Simulation summary

Compound	Space group	Case	experiment	Method	Remark	Result
ordered Ta0.5Nb0.5C	R-3m, #166	-	-	rSCAN	-	N(E) within ~0.2 eV of E_F 0.319 states/eV per atom; avg. Fermi velocity v_F 7.773 10⁵ m/s
LiC	Immm, #71	(001)-plane biaxial strain: +3%	-	PBEsol	-	lowest zone-centre optic mode frequency (negative when imaginary) 290.6 cm⁻¹
TaWMo2As4	Pmm2	-	-	r2SCAN	-	average volume per atom 16.5 Å^3/atom
pyrochlore cadmium pyroantimonate	-	with the lattice vectors of Cd2Os2O7	-	PBEsol	-	calculated minimum direct band gap 0.995 eV
CdSnSeTe	P4/mmm	-	-	PBEsol	doubtful: it includes the strain energy of another functional's geometry	E_form -0.34 eV per atom
YGa3N4	Pm, #6	with the lattice vectors of InGa3N4	-	HSE06@PBE	-	calculated energy gap 2.58 eV
ordered MoS0.5Se1.5	P3m1, #156	-	-	LDA	-	calculated minimum direct band gap 1.229 eV
CuPt-ordered In2PAs	R3m	-	-	PBEsol	-	lowest zone-centre optic mode frequency (negative when imaginary) 46.21 cm⁻¹
NaAuC2N2	R-3, #148	at a pressure of 7.5 GPa	-	r2SCAN+rVV10	-	average volume per atom 13.9 Å^3/atom
beta-silicon nitride	-	-	formation enthalpy -828 kJ/mol (powder, 298.15 K, fluorine combustion calorimetry)	PBE	-	E_form -1.11 eV per atom
ordered CsPbBr1.5I1.5	Cmmm, #65	(010)-plane biaxial strain: +1.5%, cell clamped out of plane	-	PBEsol	-	mean nearest-neighbor separation 3.188 Å; minimum first-shell distance around Br 2.984 Å; longest Br–neighbour distance in the first coordination sphere 3.038 Å
CoCu2	Fm-3m, #225	-	-	PET-OMat-S (machine-learned potential)	-	polycrystalline longitudinal elastic wave velocity v_l 4.058 km/s; v_t (polycrystal) 1.223 km/s; Debye characteristic temperature from elastic data 172.8 K
C15 CaAl2	Fd-3m, #227	at a pressure of 2 GPa	-	PBE	-	N(E) within ~0.2 eV of E_F 0.444 states/eV per atom
trigonal tellurium	P3221, #154	ε_[11-20] = -1.6%, uniaxial	-	WC	-	elastic strain energy 1.139 meV/atom; uniaxial stress (+ tensile, − compressive) -0.694 GPa
Hf4CN3	Pmmm	-	-	SevenNet-l3i5 (machine-learned potential)	-	G_H 129.4 GPa; VRH-averaged elastic modulus E 330.1 GPa
Mg3P2	P-3m1	+0.5% biaxial strain in the (0001) plane	-	PET-OMat-S (machine-learned potential)	-	elastic strain energy 0.441 meV/atom; mean biaxial stress (tension positive) 0.715 GPa
Mn2CoAgSb2	R3m, #160	uniaxially strained by -3% along [11-20], zero transverse strain	-	MACE-MPA-0 (machine-learned potential)	-	elastic strain energy 6.813 meV/atom; uniaxial stress (+ tensile, − compressive) -3.866 GPa
1T-hafnium diselenide	P-3m1, #164	(0001)-plane biaxial strain: +1%, cell clamped out of plane	-	PET-OMat-S+D3(BJ) (machine-learned potential)	-	elastic strain energy 2.316 meV/atom; mean biaxial stress (tension positive) 1.465 GPa
low quartz (silica)	-	(0001)-plane biaxial strain: -2.4%	-	Tersoff (force field)	-	elastic strain energy 5.261 meV/atom; mean biaxial stress (tension positive) -2.586 GPa
nickel monosilicide (NiSi)	Pmmn, #59	(100)-plane biaxial strain: +1.2%	-	PBEsol	-	N(E) within ~0.2 eV of E_F 0.271 states/eV per atom; avg. Fermi velocity v_F 5.737 10⁵ m/s; elastic strain energy 1.972 meV/atom; mean biaxial stress (tension positive) 2.211 GPa
TiMoN2	R-3m, #166	-	-	PBEsol	doubtful: it includes the strain energy of another functional's geometry	E_form -1.19 eV per atom
Au4In3Sn	Pmm2, #25	uniaxially strained by -3.6% along [001], zero transverse strain	-	r2SCAN+rVV10	-	N(E) within ~0.2 eV of E_F 0.290 states/eV per atom; uniaxial stress (+ tensile, − compressive) -5.348 GPa
MoC	P63/mmc	-	-	optB88-vdW	-	N(E) within ~0.2 eV of E_F 0.369 states/eV per atom; avg. Fermi velocity v_F 4.222 10⁵ m/s
HfSi2O6	C222, #21	at a pressure of 3 GPa	-	B3LYP	-	calculated energy gap 6.97 eV
Ti3Nb2N5	R-3m, #166	-	-	PW91	-	N(E) within ~0.2 eV of E_F 0.403 states/eV per atom
Zn3In2Si3N8	Pm, #6	uniaxially strained by -1.5% along [100], zero transverse strain	-	LDA	-	calculated energy gap 0.81 eV
pyrite-type TiO2	Pa-3	-	TiO2 (rutile, P42/mnm): longitudinal speed of sound 9.253 km/s (single crystal, 298 K, Hill average from single-crystal constants, ultrasonic pulse), transverse speed of sound 5.04 km/s, Debye temperature 781 K (from elastic constants, averaged acoustic velocities)	PET-MAD-S 1.6+D3(BJ) (machine-learned potential)	-	polycrystalline longitudinal elastic wave velocity v_l 9.536 km/s; v_t (polycrystal) 5.013 km/s; Debye characteristic temperature from elastic data 788.9 K
MnFeSi	P63/mmc, #194	-	-	PBEsol	-	E_form -0.36 eV per atom
ordered In0.8Ga0.2P0.4As0.6	Imm2, #44	(100)-plane biaxial strain: +1%	-	PBEsol	-	average volume per atom 26.8 Å^3/atom
AsB3O6	C2, #5	ε_[001] = +2%, uniaxial	-	LDA	-	electron effective mass m* 1.30 mₑ
CoNi	P4/mmm, #123	(001)-plane biaxial strain: +0.75%	-	PBEsol	-	unit cell dimension a 2.462 Å; cell parameter along the c axis 10.32 Å; theoretical density 9.369 g/cc; mean nearest-neighbor separation 2.444 Å; minimum first-shell distance around Ni 2.445 Å; longest Ni–neighbour distance in the first coordination sphere 2.462 Å
hafnium oxide (HfO2)	Pbcn, #60	-	-	LDA	-	electron effective mass m* 0.96 mₑ